DFT results

We ran PBE+D3(BJ) on ordered NbW0.5Mo0.5S4 [Cm] ([001] axis strained uniaxially by -3%) and found that its strain energy is 10.54 meV/atom and its applied uniaxial stress (σ > 0 for tension) is -6.160 GPa.
When RbAuSe [Cmcm] (+4.5% biaxial strain in the (001) plane, other dimensions held) is calculated with GW (G0W0@PBE), the theoretical VBM–CBM gap is 2.97 eV.
When Fe5Pt2Ni3 [P2/m] is calculated with PBEsol, the theoretical VBM–CBM gap is 0.00 eV.
We ran PBE+U on EuMgSi [Pnma] and found that its average volume per atom is 24.7 Å³ per atom.
When Cd4As2S [P3m1] is calculated with PBE, the density of states within about 0.2 eV of the Fermi energy is 0.085 states/eV per atom.
When SnSb2O4 [R-3m] (P = 1 GPa) is calculated with PBE+D3(BJ), the lattice parameter along the a axis is 3.529 Å, the unit-cell parameter c is 30.50 Å, the volumetric mass density is 6.455 g cm⁻³, the average nearest-neighbor distance ⟨d_NN⟩ is 2.330 Å, the minimum distance from O to its nearest neighbors is 2.213 Å and the maximum distance from O to its first-shell neighbors is 2.584 Å.
When Ta2CSi [R-3m] is calculated with PET-MAD-S 1.6 (machine-learned potential), the c44 is 87.72 GPa, the ν_VRH is 0.325, the longitudinal sound speed in the polycrystalline material is 5.096 km s⁻¹, the aggregate shear-wave velocity V_S is 2.593 km s⁻¹ and the Debye temperature Θ_D from the average sound velocity is 361.3 K.
We ran LDA on SiPb [I-4m2] (same cell size and shape as SiSn) and found that its density of states within about 0.2 eV of the Fermi energy is 0.399 states/eV per atom and its Fermi-surface average of v_F is 13.13 10⁵ m/s.
We ran mBJ on Sc2GeSiO7 [Cm] (remark: doubtful) and found that its orientationally averaged effective hole mass (harmonic average) is 3.284 m_0.
When Ge3Hf3N8 [Pm] is calculated with PET-OMat-S (machine-learned potential) (remark: without LO-TO splitting), the highest optical phonon frequency at Γ is 850 cm⁻¹.
When LiLaVAs2 [Pmmm] (+2.4% biaxial strain parallel to (100)) is calculated with LDA, the net magnetization is 0.38 μ_B/atom.
When RuCo2NiSi8 [Cmmm] (+2% biaxial strain in the (001) plane, other dimensions held) is calculated with LDA, the density of states within about 0.4 eV of the Fermi energy is 0.370 states/eV per atom.
When L11 PdPt [R-3m] is calculated with LDA, the theoretical VBM–CBM gap is 0.00 eV.
We ran PET-MAD-S 1.6 (machine-learned potential) on Ga2BAsSb2 [P3m1] and found that its Hill shear modulus is 42.83 GPa, its E_Hill is 105.5 GPa, its c11 is 124.2 GPa, its c12 is 33.98 GPa, its c13 is 31.00 GPa and its c33 is 152.3 GPa.
When hexagonal boron nitride is calculated with PBE0, the theoretical lowest direct bandgap is 5.582 eV. In experiments on BN (hexagonal (layered), P63/mmc), the smallest direct gap is 6.42 eV (film, 300 K, photocurrent excitation spectroscopy).
We ran HSE06 on akimotoite (MgSiO3) [R-3] (-3% biaxial strain in the (0001) plane, other dimensions held) and found that its theoretical VBM–CBM gap is 8.42 eV. Measurements on unstrained MgSiO3 (enstatite, Pbca) find a band gap of 8.8 eV (300 K, normal-incidence specular reflectance).
We ran PBEsol on Sc2Ti2O7 [C2/m] ([100] axis strained uniaxially by +1.5%) and found that its maximum distance from Sc to its first-shell neighbors is 2.175 Å and its average lateral strain is -0.624 %.
When Ta2Nb5C7 [C2/m] is calculated with MACE-MPA-0 (machine-learned potential), the average volume per atom is 11.4 Å³ per atom.
When ScIn2GaO6 [R3] is calculated with r2SCAN+D3(BJ), the ΔE_f is -2.40 eV/atom.
When Na2Mg2CSe [Pmm2] is calculated with PBEsol, the volumetric mass density is 2.364 g cm⁻³, the average nearest-neighbor distance ⟨d_NN⟩ is 2.455 Å, the lattice parameter along the a axis is 4.053 Å, the cell parameter along the b axis is 4.606 Å, the unit-cell parameter c is 6.983 Å and the mean Se-site bond distance (CN = 3) is 2.600 Å.
We ran PBEsol on TaWAl6 [P4/mmm] and found that its density of states within about 0.2 eV of the Fermi energy is 0.595 states/eV per atom.
We ran PBE on W4Ti [I4/m] and found that its average volume per atom is 16.1 Å³ per atom.
We ran PET-MAD-S 1.6+D3(BJ) (machine-learned potential) on In3PAsSb [Cm] and found that its average volume per atom is 29.0 Å³ per atom.
When CdGeO2I2 [Pmm2] is calculated with optB88-vdW, the density of states within about 0.2 eV of the Fermi energy is 0.240 states/eV per atom.
We ran PBEsol on Ag2SeBr6 [Fm-3m] and found that its volumetric mass density is 5.319 g cm⁻³, its average nearest-neighbor distance ⟨d_NN⟩ is 2.739 Å, its lattice parameter along the a axis is 9.888 Å and its mean Ag-site bond distance (CN = 12) is 3.496 Å.
We ran r²SCAN on tetragonal PTO [P4mm] (remark: without LO-TO splitting) and found that its highest optical phonon frequency at Γ is 710 cm⁻¹. Measurements on it find a highest zone-centre phonon of 626.8 cm⁻¹ (tetragonal perovskite, ceramic, 300 K, unpolarised Raman).
When Na2Be3S4 [P-6m2] is calculated with PET-OMat-S (machine-learned potential), the lowest optical-branch frequency at the BZ center (negative for an imaginary mode) is 53.64 cm⁻¹.
When BaPbZr2O6 [P4/mmm] ([110] axis strained uniaxially by +1.5%) is calculated with PBEsol, the lattice parameter along the a axis is 4.187 Å, the unit-cell parameter c is 8.311 Å, the volumetric mass density is 7.102 g cm⁻³, the average nearest-neighbor distance ⟨d_NN⟩ is 2.250 Å, the minimum distance from Pb to its nearest neighbors is 2.930 Å and the maximum distance from Pb to its first-shell neighbors is 2.991 Å.
We ran PET-MAD-S 1.6 (machine-learned potential) on Sr2HfTiO6 [I4/m] (+1.6% biaxial strain in the (110) plane) and found that its average volume per atom is 13.1 Å³ per atom.
When berlinite (AlPO4) [P3221] (-3% uniaxial strain along [11-20]) is calculated with PET-OMat-S (machine-learned potential), the average volume per atom is 13.4 Å³ per atom. Experiment gives unstrained AlPO4 (P3121) a volume of 12.86 Å³/atom (diffraction).
We ran PBE on MgCdGa4O8 [F-43m] and found that its lattice parameter along the a axis is 8.616 Å, its volumetric mass density is 5.646 g cm⁻³ and its average nearest-neighbor distance ⟨d_NN⟩ is 2.032 Å.
When V2Ni2AgO8 [P21/c] is calculated with PBE+U, the highest spin magnetic moment among all atomic sites is 1.790 μ_B.